Calculated properties

PBEsol+DMFT gives CoNi₅ (#123) (+0.5% (001) biaxial strain) a largest lasting moment of a d shell in the paramagnet of 1.112 μB, a largest instantaneous moment of a d shell of 1.707 μB and a mass enhancement of the quasiparticles of 2.352.
LDA gives CrRh₃ (#59) a density of states within about 0.2 eV of the Fermi level of 1.062 states/eV per atom.
HSE06 gives La₃In₄Ge₂ (#12) (+3% (001) biaxial strain) a density of states within about 0.2 eV of the Fermi level of 0.333 states/eV per atom, an energy relative to the unstrained cell of 22.59 meV/atom and a mean in-plane stress, positive in tension of 3.999 GPa.
PBEsol predicts that Y₃Ru₂Au (#123) has a lattice constant a of 3.387 Å, a lattice constant c of 10.48 Å, a density of 9.199 g/cm³ and a mean distance to the nearest neighbour of 2.924 Å.
r²SCAN gives rhombohedral perovskite LaNiO₃ (under uniaxial strain of +1.2% in the [11̄00] direction) a lattice constant a of 5.461 Å, a lattice constant c of 13.09 Å, a density of 7.318 g/cm³, a mean distance to the nearest neighbour of 2.033 Å, a shortest distance from Ni to its first shell of neighbours of 1.917 Å and a longest distance from Ni to its first shell of neighbours of 1.941 Å. Experimentally, unstrained LaNiO3 (perovskite, R-3c) has a = 3.846 Å (pseudocubic cell). Experimentally, unstrained LaNiO3 (rhombohedral, R-3c) has a density of 7.219 g/cm³.
LDA gives InGaAl₂O₆ (#8) (remark: doubtful: it includes the strain energy of another functional's geometry) an energy of formation of -2.67 eV/atom.
LDA predicts that HfZr2In (P4/mmm) has an energy of formation of -0.30 eV/atom.
MACE-MPA-0 (machine-learned potential) predicts that MnRhCoSi (#216) (-2% (001) biaxial strain) has a volume of 12.3 Å³/atom.
r2SCAN+D4 gives C4H5BrN2O (P-1) (at 1 GPa) (remark: doubtful) a mean electron mass of 3.17 m_e.
WC+SOC predicts that CdGa₃ (#65) has a density of states within about 0.2 eV of the Fermi level of 0.366 states/eV per atom.
r²SCAN gives PuPd₃C (#221) a net moment of 1.03 μB/atom.
LDA gives antiperovskite Sc3InN (Pm-3m) (+2.4% biaxial strain in the (111) plane) a density of states within about 0.2 eV of the Fermi level of 0.508 states/eV per atom.
HSE06 predicts that MgCdHg₂Te₄ (#121) has an energy of formation of -0.54 eV/atom.
HSE06+D3 gives NbS3-I (P-1) (-1.6% biaxial strain in the (001) plane) a calculated smallest direct gap of 1.529 eV, an energy relative to the unstrained cell of 5.735 meV/atom and a mean in-plane stress, positive in tension of -3.111 GPa. Experimentally, unstrained NbS3 (type II, P21/m) has a band gap of 0.38 eV (Peierls (CDW) gap 2Δ, below the Peierls transition, resistivity).
r²SCAN predicts that Sc₂Y₂GaAs₅ (#166) has a density of states within about 0.2 eV of the Fermi level of 0.162 states/eV per atom.
r²SCAN gives LuScSi (#139) (-2% (001) biaxial strain) a density of states within about 0.2 eV of the Fermi level of 1.022 states/eV per atom, an energy relative to the unstrained cell of 10.45 meV/atom and a mean in-plane stress, positive in tension of -3.610 GPa.
r²SCAN gives Fe₂Pd₆Au (#69) (opposite spins on successive (010) layers) a density of states within about 0.4 eV of the Fermi level of 0.686 states/eV per atom and a largest spin moment on one atom of 3.339 μB.
TM predicts that BaLi₂Si (#194) has a density of states within about 0.2 eV of the Fermi level of 0.298 states/eV per atom.
LDA gives BaLaAlO₄ (#107) a calculated band gap of 2.62 eV.
PBEsol gives AgCdHgBSe₄ (#82) (under uniaxial strain of +3% in the [100] direction) a volume of 23.5 Å³/atom.
WC gives TaW2C2 (R-3m) a density of states within about 0.2 eV of the Fermi level of 0.379 states/eV per atom.
MS1 gives V₆Al₂C (#71) a density of states within about 0.2 eV of the Fermi level of 0.566 states/eV per atom.
EAM (force field) gives Pt₂NiCu₉ (#65) a lowest optical phonon at the zone centre (negative if imaginary) of 58.21 cm⁻¹.
PBEsol predicts that SrCaCuO₂F₂ (#63) (remark: without LO-TO splitting) has a top optical phonon of 530 cm-1.
rev-vdW-DF2 predicts that MoTe₂ (#187) (external pressure of 2 GPa) (remark: doubtful) has a refractive index at 589 nm of 4.275. As measured, MoTe2 (2H, P63/mmc) at ambient pressure has a refractive index of 4.84 (at 1550 nm, in the basal plane, spectroscopic ellipsometry).
PBEsol predicts that Ba₂AlNbO₆ (#225) has a bulk modulus of 174 GPa.
PBEsol predicts that Al5As3Se3 (Pmm2) (at 0.5 GPa) has a mean electron mass of 0.30 m_e.
r²SCAN gives PtAgCuAl (#47) (sheared by +2.25% between the [010] and [100] axes) a mean distance to the nearest neighbour of 2.610 Å, a shortest distance from Al to its first shell of neighbours of 2.610 Å and a longest distance from Al to its first shell of neighbours of 2.836 Å.
HSE06 predicts that TaV7 (I4/mmm) has a calculated band gap of 0.00 eV.
SCAN gives Co2OS (I-42d) (remark: not the ground state; doubtful) a density of states within about 0.2 eV of the Fermi level of 1.031 states/eV per atom.
HSE06 gives HfZrMo4O16 (C2) (-0.5% biaxial strain in the (001) plane) a calculated smallest direct gap of 4.415 eV and a median energy of the optical transitions of 8.327 eV.
SevenNet-0 (machine-learned potential) gives NiAs-type VS a volume of 13.3 Å³/atom. As measured, it has a volume of 14.21 Å³/atom (diffraction).